First-principles data

crystal; symmetry; case; functional; remark; result; expt.
Ge2RhSe2Te2; C2/m; -; rev-vdW-DF2; -; formation energy per atom -0.24 eV/atom; -
Rh4CuAl3; R-3m; -; PET-MAD-S 1.6 (machine-learned potential); -; "elastic tensor component C44 98.29 GPa; Poisson's ratio (Voigt–Reuss–Hill average) 0.270; longitudinal wave velocity of the polycrystalline aggregate 6.078 km/s; transverse acoustic velocity vT in polycrystalline form 3.412 km/s; Debye temperature from elastic constants 479.1 K"; -
Ti6O; P-31m; -; GGA-PBEsol; -; volume 14.8 A^3/atom; volume = 15.43 Å³/atom (diffraction)
Pt6InAl; P4/mmm; -; r²SCAN; -; calculated band gap 0.00 eV; -
LaBiIn2O6; P-6m2; -; SevenNet-l3i5 (machine-learned potential); -; bulk modulus B 126 GPa; -
GdNi2Ge2; I4/mmm; -; BEEF-vdW; -; "density of electronic states g(E) within roughly 0.2 eV on either side of the Fermi level 0.717 states/eV per atom; spin polarisation in the vicinity of the Fermi level -14.28 %; largest local spin magnetic moment μ_spin 6.781 Bohr magnetons"; -
Pb3MgS4; P4/mmm; +2% biaxial strain in the (001) plane; MACE-MPA-0 (machine-learned potential); -; "energy relative to the unstrained structure 6.914 meV atom⁻¹; average in-plane stress (σxx + σyy)/2 (tensile > 0) 2.076 GPa"; -
MoRh2Al5; Cm; -; r²SCAN; -; density of electronic states g(E) within roughly 0.2 eV on either side of the Fermi level 0.392 states/eV per atom; -
Mg2Hg2ZnSe5; Imm2; on the lattice of Mg2Cd2ZnSe5; GGA-PBEsol; -; bulk modulus B 55 GPa; -
CdHg3Zn4Se8; P3m1; on the lattice of CdHg3Zn4S8; r2SCAN+rVV10; -; calculated band gap 0.39 eV; -
CsOsF6; R-3m; +1% uniaxial strain along [1-100]; r²SCAN; -; "largest local spin magnetic moment μ_spin 2.286 Bohr magnetons; energy relative to the unstrained structure -0.019 meV atom⁻¹; uniaxial stress (tension positive) 0.245 GPa"; -
Sn4PbSi3; Amm2; -; GGA-PBEsol; -; density of electronic states g(E) within roughly 0.2 eV on either side of the Fermi level 0.118 states/eV per atom; -
Au8Zn2Mg; C2/m; -; HSE; -; density of electronic states g(E) within roughly 0.4 eV on either side of the Fermi level 0.215 states/eV per atom; -
CaNi2GeSi; P4/nmm; -; MS1; -; density of electronic states g(E) within roughly 0.2 eV on either side of the Fermi level 0.507 states/eV per atom; -
IrCu2Ni; I4/mmm; -1.6% biaxial strain in the (100) plane; PET-OMat-S (machine-learned potential); -; volume 12.2 A^3/atom; -
CaB4O7; Cmcm; +2.4% biaxial strain in the (001) plane; HSE06+BSE; -; "exciton binding energy (lowest direct state) 0.974 eV; BSE refractive index at 589 nm 1.781"; -
B2 CoGa; Pm-3m; +3.6% uniaxial strain along [001]; GGA-PBEsol; -; "density of electronic states g(E) within roughly 0.2 eV on either side of the Fermi level 0.549 states/eV per atom; Fermi-surface average of vF 3.126 10⁵ m/s; energy relative to the unstrained structure 2.027 meV atom⁻¹; uniaxial stress (tension positive) 1.817 GPa"; -
Hf4BC3; Pm-3m; -; GGA-PBEsol; -; formation energy per atom -0.86 eV/atom; -
Au4CdHgBr8; Amm2; -; ωB97X; -; "onset energy of strong light absorption (abs. coeff. 10/μm) 8.075 eV; optical reflectance for 589 nm light 7.633 %; index of refraction at 589 nm 1.764; Im(ñ) at 589 nm 0.000; index of refraction at 193 nm 1.981; Im(ñ) at 193 nm 0.000"; -
C8H4Cl2N2; C2/c; -; HSE06+D3(BJ); -; calculated minimum direct energy gap 3.587 eV; -
BiNS2F6; Cmmm; +0.75% shear strain between [100] and [010]; rev-vdW-DF2; doubtful; harmonic mean of the directional hole effective masses 3.838 m0; -
C6H4BCl3N2Se; C2/m; at 6 GPa; HSE06+D3(BJ); -; calculated band gap 1.90 eV; -
Fe3SnCd2; P4/mmm; on the lattice of Fe3GaCd2; PBEsol+DMFT; -; calculated band gap 0.00 eV; -
Ba2Pt3CuSn4; P-4m2; -; r²SCAN; -; volume 24.1 A^3/atom; -
LaNiO3; R-3c; -1.5% biaxial strain in the (0001) plane; HSE; -; "density of electronic states g(E) within roughly 0.2 eV on either side of the Fermi level 0.216 states/eV per atom; energy relative to the unstrained structure 5.320 meV atom⁻¹; average in-plane stress (σxx + σyy)/2 (tensile > 0) -5.284 GPa"; -
Mn2Hf3Si4; C2/m; -; GGA-PBEsol; -; formation energy per atom -0.72 eV/atom; -
Ta2RhNi8; C2/m; -; GGA-PBEsol; -; formation energy per atom -0.27 eV/atom; -
Sc2H2FBr3; P3m1; +6.75% shear strain between [11-20] and [0001]; evGW@r2SCAN; -; calculated band gap 5.78 eV; -
SiO2; P2_1/c; -; HSE; -; calculated band gap 7.44 eV; SiO2 (phase not stated): band gap = 9.0 eV (300 K)
SbSe2; Pa-3; -; r2SCAN+D3(BJ); -; "density ρ 5.944 g/cm^3; average nearest-neighbor distance 2.786 angstrom; a-axis length 6.787 angstrom; shortest Sb–X distance (X any atom) 2.786 angstrom"; -
Ag2Cu2AlInGa2Se4Te4; C2; +1% biaxial strain in the (100) plane; GGA-PBEsol; -; volume 26.5 A^3/atom; -
ScTa2Al4; I4/mmm; on the lattice of ScTa2Ga4; HSE; -; density of electronic states g(E) within roughly 0.2 eV on either side of the Fermi level 0.262 states/eV per atom; -